Simulation summary

## hexagonal CaSn2P2 (calcium tin phosphide) (space group P6_3/mmc)
r2SCAN+rVV10 results
computed V(∂E_g^dir/∂V): 1.49 eV
B: 19.9 GPa

## La2NiAlO6 (space group C2/m)
r2SCAN+U results
computed V(∂E_g^dir/∂V): 0.18 eV
d ln μ/d ln V of the magnetic moment μ: 1.68
B: 172 GPa

## monoclinic Ca2ScMoO6 (calcium scandium molybdenum oxide) (space group P2_1/c)
r2SCAN+U results
computed V(∂E_g^dir/∂V): 1.57 eV
d ln μ/d ln V of the magnetic moment μ: 0.37
B: 164 GPa

## NaBa2ReN4 (space group P21/m)
DFT (r2SCAN) results
computed V(∂E_g^dir/∂V): 1.03 eV
B: 52.8 GPa

## tetragonal Sr5OSe4 (space group I4)
r2SCAN+rVV10 results
computed V(∂E_g^dir/∂V): 2.32 eV
B: 47.0 GPa

## triclinic ZrCaGeO5 (space group P-1)
DFT (r2SCAN) results
computed V(∂E_g^dir/∂V): -2.67 eV
B: 104 GPa

## orthorhombic silver trifluoride (space group Pnma)
DFT (r2SCAN) results
computed V(∂E_g^dir/∂V): -1.62 eV
d ln μ/d ln V of the magnetic moment μ: -2.85
B: 12.8 GPa

## monoclinic Ba2SrGa2As4 (barium strontium gallium arsenide) (space group C2/m)
r2SCAN+rVV10 results
computed V(∂E_g^dir/∂V): 1.30 eV
B: 42.7 GPa

## monoclinic C8H6Cl2Cu2N4 (space group P2_1/c)
r2SCAN+rVV10 results
computed V(∂E_g^dir/∂V): 0.59 eV
B: 20.2 GPa

## HgP2 (space group Pna21)
DFT (r2SCAN) results
computed V(∂E_g^dir/∂V): -3.84 eV
B: 62.4 GPa

## monoclinic C8H6O5Zn (space group C2/c)
r2SCAN+rVV10 results
computed V(∂E_g^dir/∂V): 4.99 eV
B: 18.4 GPa

## orthorhombic Bi3InSe6 (bismuth indium selenide) (space group Cmc2_1)
r2SCAN+rVV10 results
computed V(∂E_g^dir/∂V): 0.18 eV
B: 50.0 GPa

## InS (space group Immm)
r2SCAN+rVV10 results
computed V(∂E_g^dir/∂V): -3.21 eV
B: 41.0 GPa

## orthorhombic Mg6Sn2Si (magnesium tin silicide) (space group Immm)
DFT (r2SCAN) results
computed V(∂E_g^dir/∂V): -0.17 eV
B: 49.5 GPa

## tetragonal SnMg2SiAs4 (space group I-4)
r2SCAN+rVV10 results
computed V(∂E_g^dir/∂V): -5.91 eV
B: 60.5 GPa

## ramsdellite TiO2 (space group Pnma)
DFT (r2SCAN) results
computed V(∂E_g^dir/∂V): -2.00 eV
B: 81.6 GPa
measured: bulk modulus = 309 GPa (quasi-hydrostatic compression in a laser-heated diamond anvil cell)

## Sr2InRuO6 (space group C2/m)
DFT (r2SCAN) results
computed V(∂E_g^dir/∂V): -1.05 eV
d ln μ/d ln V of the magnetic moment μ: 0.10
B: 159 GPa

## rhombohedral scandium oxide (space group R-3)
DFT (r2SCAN) results
computed V(∂E_g^dir/∂V): -2.70 eV
B: 147 GPa
measured: Sc2O3 (Ia-3): bulk modulus = 189 GPa (powder, equation of state)

## monoclinic Ba6Sn7S20 (barium tin sulfide) (space group C2/c)
r2SCAN+rVV10 results
computed V(∂E_g^dir/∂V): -1.93 eV
B: 35.3 GPa

## triclinic C8H7NdO9 (space group P-1)
r2SCAN+rVV10 results
remark: 4f levels left out
computed V(∂E_g^dir/∂V): 1.12 eV
B: 38.7 GPa

## tetragonal BiIn2Se4 (bismuth indium selenide) (space group P4/nnc)
r2SCAN+rVV10 results
computed V(∂E_g^dir/∂V): -0.57 eV
B: 21.1 GPa

## orthorhombic magnesium ditelluride (space group Pnnm)
r2SCAN+rVV10 results
computed V(∂E_g^dir/∂V): 1.55 eV
B: 41.6 GPa

## triclinic C6H8Li2O4 (space group P-1)
r2SCAN+rVV10 results
computed V(∂E_g^dir/∂V): -0.86 eV
B: 15.2 GPa

## monoclinic La2SnF8 (lanthanum tin fluoride) (space group C2/m)
DFT (r2SCAN) results
computed V(∂E_g^dir/∂V): -0.95 eV
B: 60.4 GPa

## Ca3Cr3(PO4)4 (space group P-1)
r2SCAN+U results
computed V(∂E_g^dir/∂V): 2.26 eV
d ln μ/d ln V of the magnetic moment μ: 0.05
B: 75.5 GPa

## monoclinic Cu2Na3SbO6 (space group C2/m)
DFT (r2SCAN) results
computed V(∂E_g^dir/∂V): 1.62 eV
d ln μ/d ln V of the magnetic moment μ: 0.00
B: 86.7 GPa

## orthorhombic KBi2CuS4 (potassium bismuth copper sulfide) (space group Cmc2_1)
DFT (r2SCAN) results
computed V(∂E_g^dir/∂V): 0.54 eV
B: 27.8 GPa

## tellurite (tellurium dioxide)
r2SCAN+rVV10 results
computed V(∂E_g^dir/∂V): 5.46 eV
B: 28.6 GPa
measured: bulk modulus = 51.3 GPa (orthorhombic)

## orthorhombic Al5As3Se3 (space group Pmm2)
DFT (r2SCAN) results
computed V(∂E_g^dir/∂V): 2.33 eV
B: 52.3 GPa

## triclinic C5H10N7NaO2 (space group P-1)
r2SCAN+rVV10 results
computed V(∂E_g^dir/∂V): 1.09 eV
B: 19.5 GPa

## Cu4HfS4 (space group I-42m)
DFT (r2SCAN) results
computed V(∂E_g^dir/∂V): -3.38 eV
B: 80.1 GPa

## orthorhombic RbGdZnTe3 (rubidium gadolinium zinc telluride) (space group Cmcm)
r2SCAN+rVV10 results
computed V(∂E_g^dir/∂V): 0.79 eV
d ln μ/d ln V of the magnetic moment μ: 0.01
B: 21.4 GPa